Computed values

r²SCAN gives Ru6ThY2 in R-3m a formation enthalpy of -0.30 eV atom⁻¹.
r²SCAN gives N3Sc2Ta in C2/m a formation enthalpy of -1.91 eV atom⁻¹.
r2SCAN+rVV10 predicts that MgSe4SnTl2 in I-42m has a formation enthalpy of -0.73 eV atom⁻¹.
r²SCAN gives löllingite (iron diarsenide) a formation enthalpy of -0.13 eV atom⁻¹. In experiments on it, the formation enthalpy is -86 kJ/mol (powder, high-temperature calorimetry by Stolyarova).
r²SCAN predicts that AlBe2O6V in C2 has a formation enthalpy of -2.77 eV atom⁻¹.
r2SCANh predicts that C3F15Hf6N6O2Rb in P-6m2 has a formation enthalpy of -2.93 eV atom⁻¹.
rev-vdW-DF2 predicts that BaGeMg in P4/nmm has a formation enthalpy of -0.60 eV atom⁻¹.
r²SCAN predicts that Be2Ge3O8 in P2/m has a formation enthalpy of -2.15 eV atom⁻¹.
r2SCAN+U gives CsMo3Na2O6 in P-3m1 a formation enthalpy of -1.87 eV atom⁻¹.
r2SCAN+U gives HoMoO6Sr2 in P21/c a formation enthalpy of -3.10 eV atom⁻¹.
HSE gives Ca3Hf2Ge2Mo3O20 in C2/c a formation enthalpy of -2.57 eV atom⁻¹.
r2SCAN+U predicts that Ag2FeO12P3Zn2 in P21 has a formation enthalpy of -1.95 eV atom⁻¹.